First-principles data

With r2SCAN+rVV10, we obtain for Ba3PtSe5 (P63/mcm) a net moment of 0.00 μB/atom.
Calculations on Bi₂Ge₂Te₅ (P3m1) with vdW-DF-cx yield an exfoliation energy of 28.8 meV/Å².
Calculations on TlCdF3 (Pm-3m) with HSEsol yield a calculated least direct gap of 5.40 eV, a density of 7.38 g/cm³ and an energy above competing phases of 8 meV/atom. As measured, it has a density of 7.309 g/cm³ (perovskite (cubic), 298 K, X-ray).
With r2SCAN+rVV10, we obtain for the rubidium lanthanum titanium oxide Rb₂La₂Ti₃O₁₀ (I4/mmm) an energy of formation of -3.37 eV/atom.
Calculations on Cu₂SeS₄ (P2₁) with r2SCAN+rVV10 yield a density of 3.76 g/cm³, an energy above competing phases of 111 meV/atom and a cohesive energy of 3.40 eV/atom.
With r2SCAN+rVV10, we obtain for Tl3SnSbSe4 (Cm) a density of 7.04 g/cm³, an energy above competing phases of 64 meV/atom and a cohesive energy of 3.05 eV/atom.
With r²SCAN, we obtain for CsRbPd2F6 (Fm-3m) an energy of formation of -2.14 eV/atom.
Calculations on Co2O(AsO4) (C2/c) with a study of an altermagnet's splitting in HSE06 (with r2SCAN+U's k-mesh correction) (remark: from a coarse k-mesh) yield a mean altermagnetic splitting in HSE06 of 0.056 eV.
Calculations on the Ir-Ta-Ga compound Ir₂TaGa (P6₃/mmc) with PBE yield a volume of 16.2 Å³/atom.
Calculations on the vanadium tungsten carbide VWC₂ (R-3m) with r²SCAN yield a volume of 9.7 Å³/atom.
With G0W0@r2SCAN, before the exciton, we obtain for rock-salt LuN a calculated band gap by G0W0, before the exciton of 0.79 eV.
With r²SCAN, we obtain for spinel NiFe₂S₄ a calculated band gap of 0.00 eV.
Calculations on Ga2O3 (Pbcn) with r²SCAN yield an energy of formation of -2.01 eV/atom. As measured, Ga2O3 (C2/m) has a formation enthalpy of -1089 kJ/mol, or -2.257 eV/atom (298.15 K).
Calculations on the thallium beryllium sulfide Tl₂Be₃S₄ (C222) with r2SCAN+rVV10 yield a density of 5.51 g/cm³, an energy above competing phases of 94 meV/atom and a cohesive energy of 4.06 eV/atom.
With HSE06, we obtain for the lithium aluminum carbide LiAlC (F-43m) a volume of 9.7 Å³/atom.
Calculations on the potassium bismuth thorium sulfide KBiThS₄ (Cmc2₁) with r2SCAN+rVV10 yield a calculated band gap of 2.52 eV.
Calculations on Zr₃Ti₂SiAs₂ (Cmcm) with r²SCAN yield an energy of formation of -1.02 eV/atom.
Calculations on spherocobaltite (CoCO₃) with r2SCAN+U yield a calculated band gap of 3.23 eV.
Calculations on tetragonal Nb₄N₃ with r2SCAN+rVV10 yield a density of 8.30 g/cm³, an energy above competing phases of 76 meV/atom, a cohesive energy of 7.13 eV/atom and a states at Fermi level of 0.35 per eV per atom. In the lab, NbN0.75 (alloy, tetragonal, I4/mmm) shows a density of 8.32 g/cm³ (300 K, 42.9 at.% N).
With PBE, we obtain for elpasolite Rb₂KScF₆ (Fm-3m) a density of 3.17 g/cm³, an energy above competing phases of 11 meV/atom and a cohesive energy of 4.65 eV/atom.
Calculations on the potassium lutetium oxide KLuO₂ (P6₃/mmc) with PBE yield a net moment of 0.00 μB/atom.
Calculations on PaPtGa (F-43m) with r²SCAN yield a volume of 22.6 Å³/atom.
Calculations on Co4Be3P (P1) with r²SCAN yield a net moment of 0.00 μB/atom.
With PBE, we obtain for LiMnBi (P4/nmm) an energy of formation of -0.12 eV/atom.
With r²SCAN, we obtain for Li2EuTa2O7 (I4/mmm) an energy of formation of -3.04 eV/atom.
With r2SCAN+rVV10, we obtain for CsKSe (P63/mmc) (remark: the crystal is unstable) an energy to give off solid Se of 3.92 eV per Se atom.
With PBE, we obtain for the Th-Ni compound ThNi (Pnma) a volume of 21.6 Å³/atom. Experimentally, it has a volume of 21.84 Å³/atom (diffraction).
Calculations on the silver bismuth cadmium oxide AgBiCdO₄ (P2/m) (without spin polarization) with r2SCAN+rVV10 yield a density of 7.48 g/cm³, a cohesive energy of 3.47 eV/atom and a states at Fermi level of 0.091 per eV per atom.
Calculations on the barium copper fluoride BaCuF₄ (Cmc2₁) with PBE yield a density of 5.02 g/cm³, an energy above competing phases of 25 meV/atom, a cohesive energy of 4.38 eV/atom and a states at Fermi level of 0.30 per eV per atom.
With HSE06 under pressure (with r2SCAN+rVV10's cells and pressures), we obtain for Rb2LiRhBr6 (P-3m1) a HSE06 gap's slope with the logarithm of the volume of 1.70 eV and a least direct HSE06 gap's slope with the logarithm of the volume of 1.69 eV.
With PBE, we obtain for MgOH₃F₃ (R3c) a calculated least direct gap of 6.48 eV.
Calculations on B1 AgBr with HSEsol yield a calculated band gap of 1.85 eV. Measurements on it find a band gap of 2.5 eV (powder, UV-vis diffuse reflectance).